Formula	Space group	System	lab value	Theory	Remark	Result
Hg4MgSeTe4	R3m, No. 160	on the lattice of MgCd4SeTe4	-	r²SCAN	-	calculated energy band gap 0.00 eV
GaCu3Pd4	Cmmm, No. 65	Cmmm order with 42% unlike pairs	-	DFT-LDA	doubtful: it includes the strain energy of another functional's geometry	formation enthalpy -0.31 eV atom⁻¹
TaNbS2Se2	C2/m, No. 12	-	-	r2SCAN+D3(BJ)	-	formation enthalpy -1.09 eV atom⁻¹
Al2Ga2AgCu3Te8	C2, No. 5	+0.8% biaxial strain in the (001) plane	-	r²SCAN	-	strain energy 1.106 meV atom⁻¹; half-trace of the in-plane stress tensor (compression negative) 0.812 GPa
AlLaSe3	Pm-3m, No. 221	-	-	HSE	-	calculated energy band gap 0.00 eV
ReGe	P2_13, No. 198	-	-	rMS-RPBEl	doubtful: it includes the strain energy of another functional's geometry	formation enthalpy 0.10 eV atom⁻¹
MgCu2Au	I-4m2, No. 119	-	-	HSE	-	formation enthalpy -0.25 eV atom⁻¹
AuK5P2	R-3m, No. 166	-	-	GGA-PBEsol	-	calculated energy band gap 1.08 eV
BAlN2	Pca2_1, No. 29	-	-	GGA-PBEsol	-	effective mass of electrons 0.66 m_e
TaNbRu2Ir4	Pmm2	-	-	r²SCAN	-	mass per unit volume 17.50 g cm⁻³; mean nearest-neighbour distance 2.745 Å; lattice constant a 3.894 Å; length of lattice vector b 3.897 Å; c-axis lattice parameter 7.783 Å; avg. NN distance at the Ir site (12 neighbors) 2.755 Å
GaPdCaGe	R3m, No. 160	-	-	PET-MAD-S 1.6 (machine-learned potential)	-	volume 20.7 Å³/atom
ScAs	P6_3/mmc, No. 194	-	ScAs (Fm-3m): volume 20.39 Å³/atom (diffraction)	GGA-PBEsol	-	volume 20.5 Å³/atom
Pt2WMoNbSi6	P1, No. 1	P1 order with 0% unlike pairs	-	GGA-PBEsol	doubtful: the average over energy may be far from the value at the Fermi level itself, and can even change the other way	N(E) within ~0.4 eV of EF 0.468 states/eV per atom
Sn2PbSe3	P-3m1, No. 164	-	-	r²SCAN	-	lowest optical phonon frequency at Γ (imaginary shown as negative) -47.28 1/cm
GeIn2S4	C2/m	-	-	PET-MAD-S 1.6 (machine-learned potential)	-	formation enthalpy -0.57 eV atom⁻¹
IrFe4	I4/m, No. 87	-	-	WC	-	volume 11.9 Å³/atom
rhombohedral P	-	-1% biaxial strain in the (0001) plane	unstrained P (cubic P4, I-43m): density 1.82 g/cm³ (298 K)	r2SCAN+D3(BJ)	-	lattice constant a 3.405 Å; c-axis lattice parameter 9.102 Å; mass per unit volume 3.376 g cm⁻³; mean nearest-neighbour distance 2.276 Å; min. P–1NN distance 2.276 Å; maximum distance from P to its first-shell neighbors 2.276 Å
Cu2NiSn	P4/mmm	-	-	GGA-PBEsol	-	lowest optical phonon frequency at Γ (imaginary shown as negative) 123.4 1/cm
Pb5AuSc	P4/mmm, No. 123	-	-	GGA-PBEsol	-	N(E) within ~0.2 eV of EF 0.597 states/eV per atom
PbH3Br	Cmc21	at 5 GPa	-	DD-r2SCANH	-	calculated Eg (direct) 4.575 eV
Ni11SbAs2	Amm2, No. 38	-	-	GGA-PBE	-	volume 11.8 Å³/atom
SnO	-	2D sheet	-	WC	-	IP 5.52 eV
Cu2BeSiS4	Aem2, No. 39	-	-	PET-OMAD-S (machine-learned potential)	-	transverse acoustic velocity vT in polycrystalline form 3.357 km/s; elastic-constant Debye temperature TD 440.7 K
Ni3InSn3	Cm	on the lattice of Ni3PdSn3	-	HSE	-	calculated energy band gap 0.00 eV
CdBeSn4Pb2Te8	Fmmm, No. 69	-	-	GGA-PBEsol	-	formation enthalpy -0.23 eV atom⁻¹
V6ZrHfN8	Fmmm, No. 69	-	-	OFR2	-	calculated energy band gap 0.00 eV
TaNbPt	P4/nmm	-	-	LAK	-	N(E) within ~0.2 eV of EF 0.755 states/eV per atom
FeV3Sc2	P6_3/mmc, No. 194	-	-	HSE	-	N(E) within ~0.4 eV of EF 1.047 states/eV per atom
Bi2Au2AgK2Fr	C2/m, No. 12	-	-	TASK	-	effective mass of electrons 0.26 m_e
Zr2Sn	I4/mmm	-	-	PET-MAD-S 1.6 (machine-learned potential)	-	formation enthalpy -0.57 eV atom⁻¹
C2H5Cl	P2_1/c, No. 14	at 3 GPa	C2H5Cl (P21/c) at ambient pressure: volume 11.05 Å³/atom (120 K, diffraction)	rVV10	-	volume 8.5 Å³/atom
In2B2Al3As7	R3m, No. 160	-3% biaxial strain in the (0001) plane	-	r²SCAN	-	reflectance (589 nm) 31.97 %; refractive index n (λ = 589 nm) 3.563; k at 589 nm 0.355; refractive index n (λ = 193 nm) 1.453; k at 193 nm 2.784